Computed values

Calculations on Sc4InN5 (I4/mmm, No. 139) ((001) biaxial strain, ε = +0.75%) with GGA-PBE (remark: doubtful: the gap is so narrow that the bands may be inverted) yield an electron effective mass of 0.26 m_e. Calculations on Zn6SeS2Te3 (P31m, No. 157) ((0001) biaxial strain, ε = -0.8%) with GGA-PBEsol yield an energy relative to the unstrained cell of 1.140 meV/atom and a mean in-plane stress, positive in tension of -0.970 GPa. Calculations on Pt2CoRuSi4 (Pm, No. 6) with GGA-PBE yield a density of states within about 0.2 eV of the Fermi level of 0.255 states/eV per atom. With PET-MAD-S 1.6 (machine-learned potential), we obtain for WMoO6 (Pmm2, No. 25) (under 20 GPa) a volume of 12.6 Å³/atom. With GGA-PBEsol, we obtain for In2GaAlAs4 (Cm, No. 8) (remark: doubtful: it includes the strain energy of another functional's geometry) a formation energy of -0.28 eV/atom. Calculations on Sc2AlGaO6 (Cm) (+2.4% biaxial strain in the (010) plane) with optB88-vdW (remark: doubtful) yield a hole mass (harmonic mean over directions) of 4.292 m_e. Calculations on Sr2FeCoO6 (Fm-3m, No. 225) with PET-OMat-S (machine-learned potential) yield a volume of 11.7 Å³/atom. With GGA-PBE, we obtain for delta-WN (P-6m2, No. 187) (under uniaxial strain of -0.75% in the [11-20] direction) a mean transverse strain of 0.190 %. With DFT-LDA, we obtain for a 2D slab of CdF2 (biaxial strain ε_∥ = +2%) an electron effective mass of 0.53 m_e. Calculations on SnPbGeSi (Pmm2, No. 25) ((001) biaxial strain, ε = +3%) with PET-OMAD-S (machine-learned potential) yield a volume of 29.8 Å³/atom. With PET-OMat-S (machine-learned potential), we obtain for MgMn6Ga3As3 (P-6m2) (+1.6% biaxial strain in the (0001) plane) a volume of 14.7 Å³/atom. With rigid-ion Morse (force field), we obtain for Ba3SrSn4O12 (Pmm2, No. 25) (under uniaxial strain of -2.4% in the [100] direction) (remark: doubtful) a volume of 13.7 Å³/atom. Calculations on BaF2 (P-62m) with PET-OMAD-S (machine-learned potential) yield a shear modulus (Hill average) of 25.99 GPa, a Young's modulus (Hill average) of 68.79 GPa, an elastic constant C11 of 103.4 GPa, an elastic constant C12 of 54.00 GPa, an elastic constant C13 of 42.18 GPa and an elastic constant C33 of 102.5 GPa. Measurements on BaF2 (cubic, Fm-3m) find a Young's modulus of 65 GPa (293 K, polycrystal average from single-crystal data). Measurements on BaF2 (fluorite, Fm-3m) find a shear modulus of 25.49 GPa (single crystal, 298 K, Hill average of single-crystal constants, ultrasonic pulse). With GGA-PBEsol, we obtain for MnZn (Pm-3m, No. 221) a volume of 12.7 Å³/atom. As measured, MnZn (Pm-3m) has a volume of 14.47 Å³/atom (diffraction). With GGA-PBEsol, we obtain for HfSnO4 (P21/m) (+0.5% biaxial strain in the (010) plane) an energy relative to the unstrained cell of 0.371 meV/atom and a mean in-plane stress, positive in tension of 1.312 GPa. Calculations on Li3In (Fm-3m, No. 225) (under uniaxial strain of -1.5% in the [110] direction) with GGA-PBE yield a density of states within about 0.2 eV of the Fermi level of 0.399 states/eV per atom, a mean Fermi velocity of 8.460 10⁵ m/s, an energy relative to the unstrained cell of 0.428 meV/atom and a uniaxial stress, positive in tension of -0.442 GPa. With GGA-PBEsol, we obtain for CaIr2 (Fd-3m, No. 227) (constrained to the SrIr2 lattice) (remark: without LO-TO splitting) a highest zone-center phonon of 218 cm-1. With PBEsol+U, we obtain for GeSiO4 (Cmmm, No. 65) a calculated smallest direct gap of 3.367 eV. With RPBE, we obtain for TiTaWCo9 (P4mm, No. 99) a density of states within about 0.4 eV of the Fermi level of 0.973 states/eV per atom. Calculations on Ga6AlP2As5 (Cm, No. 8) (under uniaxial strain of -0.5% in the [100] direction) with GGA-PBE yield a lattice constant a of 17.39 Å, a lattice constant b of 4.023 Å, a lattice constant c of 9.824 Å, a density of 4.588 g/cm³, a mean distance to the nearest neighbour of 2.434 Å and a shortest distance from Al to its first shell of neighbours of 2.392 Å. Calculations on Sn3Sb4 (P63/m) with GGA-PBEsol yield a formation energy of 0.12 eV/atom. With GGA-PBE, we obtain for TaSbS5 (I4mm, No. 107) (remark: doubtful) a lattice constant c of 13.86 Å. Calculations on MgCd2ZnS4 (I-4, No. 82) with GGA-PBE yield an elastic constant C13 of 49.69 GPa, an elastic constant C33 of 73.87 GPa, an elastic constant C44 of 30.10 GPa, a Poisson's ratio (Hill average) of 0.338, a longitudinal speed of sound in a polycrystal of 4.708 km/s and a transverse speed of sound in a polycrystal of 2.330 km/s. Calculations on ZrTa3C4 (C2/m, No. 12) with r²SCAN yield a lattice constant a of 10.10 Å, a lattice constant b of 4.526 Å, a lattice constant c of 9.053 Å, a density of 12.25 g/cm³, a mean distance to the nearest neighbour of 2.237 Å and a β of the conventional cell of 116.6 °.